crystal & symmetry & case & theory & remark & result & experiment \\
\hline
Ba2SrSO6 & No. 225 & - & WC & doubtful: it includes the strain energy of another functional's geometry & energy of formation -2.26 eV/atom & - \\
CoAg & No. 10 & - & LDA & - & net moment 0.82 μB/atom & - \\
LaRu2As2 & No. 139 & - & PBEsol & - & density of states within about 0.2 eV of the Fermi level 0.516 states/eV per atom & - \\
C (carbon) & No. 227 & (001) biaxial strain, ε = -2% & PBEsol & - & hole mass (harmonic mean over directions) 0.331 m_e; energy relative to the unstrained cell 17.40 meV/atom; mean in-plane stress, positive in tension -25.25 GPa & unstrained C (diamond, Fd-3m): hole mass 0.75 m_e (Hall effective mass) \\
AlB4N5 & No. 160 & - & r²SCAN+rVV10 & - & computed band gap 3.43 eV & - \\
NbP (niobium phosphide) & No. 109 & - & PBE0 & - & computed band gap 0.00 eV & band gap 0 eV (non-centrosymmetric tetragonal, metallic, no gap) \\
BaEuNi4P4 & No. 12 & (100) biaxial strain, ε = -1.2% & PBEsol & - & density of states within about 0.2 eV of the Fermi level 0.885 states/eV per atom; spin polarisation near the Fermi level 16.71 %; largest spin moment on one atom 6.490 μB; energy relative to the unstrained cell 1.313 meV/atom; mean in-plane stress, positive in tension -0.903 GPa & - \\
MnP-type iron arsenide & No. 62 & (100) biaxial strain, ε = +0.75% & PBE & - & largest spin moment on one atom 1.236 μB & unstrained FeAs (MnP type, Pnma): ordered moment 0.5 μB (for Fe, double-helical magnetic order) \\
DyNi5Sn & No. 194 & - & PBE & - & volume 14.3 Å³/atom & - \\
TiNbCN & No. 123 & - & PET-OMAD-S (machine-learned potential) & - & energy of formation -1.18 eV/atom & - \\
Cs2CoP2 & No. 63 & - & PBE & - & net moment 0.20 μB/atom & - \\
ScGa2Y3N6 & Cm & - & HSE06 & - & computed band gap 2.85 eV & - \\
WSiC2 & No. 115 & - & PBE & - & volume 11.9 Å³/atom & - \\
Hg2ZnTe3 & No. 5 & - & PBE & - & computed smallest direct gap 0.771 eV & - \\
L11 NiCu & - & - & EAM (force field) & - & volume 11.3 Å³/atom & - \\
Hf2ZrTiSe8 & No. 164 & biaxially strained by +2.4% in the (0001) plane, cell otherwise fixed & r²SCAN+D3(BJ) & - & computed band gap 0.33 eV & - \\
Nb5N6 & P63/mcm & - & PBEsol & - & volume 10.9 Å³/atom & volume 11.02 Å³/atom (diffraction) \\
W2S3Se & - & sheet & LDA & doubtful & electron affinity 3.71 eV & - \\
TaTiCo6Al4 & No. 25 & - & PBE & - & computed band gap 0.00 eV & - \\
Ni3Pd & No. 225 & at a pressure of 2.5 GPa & SevenNet-0 (machine-learned potential) & - & volume 11.9 Å³/atom & - \\
Mn5C2 & No. 15 & biaxially strained by +3% in the (001) plane, cell otherwise fixed & PBE & - & density of states within about 0.4 eV of the Fermi level 1.208 states/eV per atom & - \\
alpha-lithium nitride & - & (0001) biaxial strain, ε = -0.5% & PBEsol & doubtful & static permittivity 10.8 & unstrained Li3N (P6/mmm): static permittivity 10.5 (in the basal plane, infrared reflectivity) \\
HfCoIr2Si4 & No. 6 & - & PBEsol & - & volume 14.2 Å³/atom & - \\
Pb3SSe2 & No. 71 & - & PBE0 & - & computed smallest direct gap 1.294 eV & - \\